ordered Sr0.25Ca0.75S (space group P4/mmm) ([110] axis strained by +1.5%, remaining dimensions unchanged) was studied in PET-OMat-S (machine-learned potential), where its energy relative to the unstrained cell equals 1.926 meV/atom and its uniaxial stress, positive in tension equals 1.619 GPa. Within r2SCAN+SOC, W2IrNi (space group Pmm2) is found to have a calculated band gap of 0.0 eV. Within HSE06, TiAlC2 (space group P4/mmm) (remark: without LO-TO splitting) is found to have a top optical phonon of 611 cm-1. Within PET-MAD-S 1.6 (machine-learned potential), ordered CdS0.75Se0.25 (space group P3m1) is found to have a volume of 26 Å³/atom. Within r2SCAN, ordered Ba5Sb0.5P3.5 (space group C2) (remark: doubtful) is found to have a mean electronic relative permittivity of 8.383 and a long-wavelength refractive index (mean over directions) of 2.895. Within r2SCAN, SrHfO3 (space group R-3) is found to have a lowest optical phonon at the zone centre (negative if imaginary) of 115.7 cm⁻¹, a mean electronic relative permittivity of 3.628, a long-wavelength refractive index (mean over directions) of 1.905 and a birefringence (extraordinary less ordinary index) of -0.089. NbAl (space group Fd-3m) was studied in PBEsol, where its volume equals 16 Å³/atom. ordered Sn0.5Si0.5SSe (space group C2) was studied in HSE06, where its volume equals 28 Å³/atom. Within r2SCAN, Hf2VIn (space group P4/mmm) is found to have a calculated band gap of 0.0 eV. Within mBEEF, HfSnS2Te2 (space group P3m1) is found to have a density of states within about 0.2 eV of the Fermi level of 0.177 states/eV per atom. Within PET-OMat-S (machine-learned potential), MoSi2-type AlAu2 (space group I4/mmm) is found to have an energy of formation of -0.3 eV/atom. When AlAu2 (γ) is measured, the formation enthalpy is -104.7 kJ/mol, or -0.3617 eV/atom. chalcopyrite CuAlS2 (space group I-42d) was studied in mBEEF, where its volume equals 18 Å³/atom. In experiments on CuAlS2 (I-42d), the volume is 18.38 Å³/atom (diffraction). PdNiSi2 (space group P4/mmm) (on the lattice of PdNiGa2) was studied in HISS, where its density of states within about 0.2 eV of the Fermi level equals 0.275 states/eV per atom and its mean Fermi velocity equals 8.319 10⁵ m/s. K2TeBr4I2 (space group I4/mmm) was studied in LDA, where its hole mass (harmonic mean over directions) equals 1.156 m_e and its highest zone-centre vibration of the computed cell equals 204.1 cm⁻¹. SrIn2I4 (space group C2/m) (pressurized to 1 GPa) was studied in PBEsol, where its static permittivity equals 15. AuCu5Sn2 (space group I4/mmm) (lattice parameters set to AuCu5Ga2 values) was studied in PBEsol+D3(BJ), where its density of states within about 0.2 eV of the Fermi level equals 0.244 states/eV per atom. Within PET-OMat-S+D3(BJ) (machine-learned potential), MgCd2HgSe4 (space group Amm2) is found to have a shear modulus (Hill average) of 14.08 GPa, a Young's modulus (Hill average) of 38.56 GPa, a Poisson's ratio (Hill average) of 0.369, a longitudinal speed of sound in a polycrystal of 3.466 km/s, a transverse speed of sound in a polycrystal of 1.580 km/s and an elastic Debye temperature of 174.2 K. 1T-VS2 (space group P-3m1) was studied in MS1, where its net moment equals 0.3 μB/atom. CuZr3N (space group Pmmm) was studied in HSE06 (remark: without LO-TO splitting), where its top optical phonon equals 602 cm-1. Within r2SCAN+rVV10, ordered Hg0.2Zn0.8S0.2Se0.8 (space group I-4m2) is found to have a hole mass (harmonic mean over directions) of 0.274 m_e. Within PBEsol, Pt6SnPb5 (space group R32) (-2.25% biaxial strain in the (0001) plane) is found to have a lowest optical phonon at the zone centre (negative if imaginary) of 51.99 cm⁻¹. Within r2SCAN, copper(II) metavanadate (CuV2O6) (space group P-1) (+0.5% strain applied along the [001] axis) is found to have a calculated band gap of 1.4 eV. ZrFe5O3 (space group P31m) was studied in HSE06, where its net moment equals 1.8 μB/atom. Within HSE06, ordered Si0.5Ge0.25Sn0.25 (space group Cm) is found to have a calculated band gap of 0.3 eV. Within rev-vdW-DF2, NaCuC2 (space group P4/mmm) (-0.5% uniaxial strain along [100]) is found to have a volume of 17 Å³/atom. vanadium monophosphide (VP) (space group Cmcm) was studied in r2SCAN, where its energy of formation equals -0.7 eV/atom. In experiments on VP (P63/mmc), the formation enthalpy is -255.2 kJ/mol (298 K). Within HSE06, ordered Ga0.75Al0.25P0.5As0.5 (space group Pmm2) (pressurized to 1 GPa) is found to have a calculated band gap of 1.9 eV. Within PBEsol, ordered Mg0.2Cd0.8O (space group I-4) (remark: doubtful) is found to have a lattice thermal conductivity along the c axis at 300 K of 6.915 W/(m K). Pb3HgSTe3 (space group R3m) was studied in r2SCAN, where its density equals 8.283 g/cm³, its mean distance to the nearest neighbour equals 3.096 Å, its lattice constant a equals 4.453 Å, its lattice constant c equals 43.33 Å and its mean distance from the Hg site to its 6 nearest neighbours equals 3.079 Å. ordered Mg0.6Zn0.4Se0.4Te0.6 (space group Imm2) was studied in rev-vdW-DF2+U (remark: doubtful), where its hole mass (harmonic mean over directions) equals 0.374 m_e. Within TASK, Cs2GeF2Cl4 (space group I4/mmm) ((001)-plane biaxial strain: +1%) is found to have a calculated band gap of 4.6 eV. Within HSE06, CuAgSb (space group P4/nmm) is found to have a calculated band gap of 0.0 eV.